Simulation summary

At the r2SCAN level, La$_{2}$Ge$_{3}$Te$_{5}$Se$_{5}$ [Pmn2$_{1}$] (wavelength: 633, thickness: 10) shows a b* value of -3, a C* of 3, a planar-surface α$_{s}$ of 49 %, a visible light transmittance of a film 10 nm thick of 51 %, a hyperbolic bandwidth of 1.51 eV and a reflectivity difference ΔR between polarisations at λ = 633 nm of 18 points. At the r2SCAN level, ordered Ba$_{0.5}$Sr$_{0.5}$F$_{2}$ [P4/mmm] shows a bulk modulus K of 67 GPa. According to r2SCANh, Ga$_{4}$Al$_{2}$P$_{4}$S$_{3}$ [Cmc2$_{1}$] has a low-frequency dielectric constant of 9.0. According to r2SCAN+rVV10, MoS$_{2}$ (molybdenum disulfide) [P-6m2] has a ρ of 4.48 g/cm3, a ΔE vs. competing phases of 25 meV/atom and a cohesive energy E$_{c}$ of 5.02 eV per atom. Experimentally, MoS2 (P63/mmc) has a cohesive energy of 5.18 eV per atom. Experimentally, MoS2 (molybdenite, P63/mmc) has a density of 5.06 g/cm³. At the r2SCAN+rVV10 level, SiC$_{9}$ [Pnnm] shows a ρ of 2.57 g/cm3, a ΔE vs. competing phases of 148 meV/atom, a cohesive energy E$_{c}$ of 7.34 eV per atom and a Fermi-level density of states of 0.05 per eV per atom. According to r2SCAN, the ScPtAl (210) surface [Pnma] has a WF of 3.98 eV. At the r2SCAN+rVV10 level, CdIn$_{2}$SnP$_{4}$ [I-4] (temperature: 300) shows a c-axis lattice thermal conductivity at 300 K from the Boltzmann transport equation with r2SCAN of 23.93 W/(m·K). At the G0W0 with spin-orbit coupling level, LuB$_{3}$O$_{6}$ [R3c] shows a computed E$_{g}$ of 8.01 eV. At the r2SCAN level, AcAl$_{2}$N$_{3}$ [Cmc2$_{1}$] shows a maximum electromechanical coupling coefficient k_t² of 3.1 %, a highest longitudinal piezoelectric charge constant of 7.0 pC/N, a largest e$_{33}$ over all crystal orientations of 1.17 C m⁻², a maximum effective transverse piezoelectric coefficient e$_{31}$,f of 1.12 C m⁻², a piezoelectric voltage coefficient g$_{33}$ along the direction of its maximum of 37.0 mV m/N and a maximum piezoelectric energy-harvesting FOM (e$_{31}$,f)²/(ε_0ε_r) of 6.9 GPa. According to r2SCAN, FeBe$_{4}$ [I4/m] has a computed E$_{g}$ of 0.00 eV. According to r2SCAN, half-Heusler ZrIrAs [F-43m] has a computed E$_{g}$ of 0.66 eV. According to r2SCAN+rVV10, the Hg$_{2}$PoSe (001) surface [I-42d] has an ionization potential of 5.34 eV. According to r2SCAN, ordered GaAs$_{0.75}$P$_{0.25}$ [P-43m] has an atomic volume of 22.1 A^3/atom. According to r2SCAN+U, Cu$_{2}$Ti$_{3}$O$_{8}$ [C2/m] has a largest site-resolved magnetic moment of 0.71 μ_B, a volume magnetization μ$_{0M}$ of 0.00 T and a magnetic energy difference ΔE = E$_{other}$ − E$_{FM}$ (lowest-energy other order) of -5 meV per magnetic atom. According to r2SCAN+U, KCuFe$_{2}$O$_{4}$ [P-6m2] has a bulk modulus K of 134 GPa. According to r2SCAN+U, ZrWO$_{4}$ [I4$_{1}$/amd] has a formation energy from the elements of -2.87 eV per atom. According to r2SCAN, Mn$_{2}$BPN$_{4}$ [I-4] has an atomic volume of 9.2 A^3/atom. At the r2SCAN level, L12 CoNi$_{3}$ [Pm-3m] shows a largest site-resolved magnetic moment of 2.08 μ_B, a volume magnetization μ$_{0M}$ of 1.14 T, a magnitude of the spin polarization at the Fermi level of 80 % and a magnetic energy difference ΔE = E$_{other}$ − E$_{FM}$ (lowest-energy other order) of 70 meV per magnetic atom. Experimentally, Co0.25Ni0.75 (alloy, Fm-3m) has a saturation moment per atom of 0.89 μB. Experimentally, CoNi3 (alloy, Fm-3m) has an ordered moment of 1.9 μB (for Co, neutron diffuse scattering). According to r2SCAN with the gap of HSE06, with independent particles, Ba$_{6}$Ru$_{2}$NH$_{12}$F [P4/mnc] has an extinction coefficient κ of the film at a wavelength of 193 nm of 1.38 and a n (film, λ = 193 nm) of 1.98. At the r2SCAN level, Lu$_{2}$ScGa$_{3}$O$_{9}$ [P6$_{3}$cm] shows a formation energy from the elements of -2.98 eV per atom. According to r2SCAN+rVV10, Hf2Te3 [R3m] has a ρ of 8.42 g/cm3, a ΔE vs. competing phases of 86 meV/atom, a cohesive energy E$_{c}$ of 5.01 eV per atom and a Fermi-level density of states of 0.19 per eV per atom. At the r2SCAN level, Zr$_{4}$Zn [I4/mmm] shows an atomic volume of 21.5 A^3/atom. At the r2SCAN level, LiMg$_{2}$InSb$_{4}$ [Pc] shows a computed E$_{g}$ of 0.68 eV. According to r2SCANh, α-bismuth niobate has a computed E$_{g}$ of 4.30 eV. Experimentally, BiNbO4 (Pnna) has an optical gap of 3.08 eV (at an unstated temperature, by diffuse reflectance, on a polycrystal).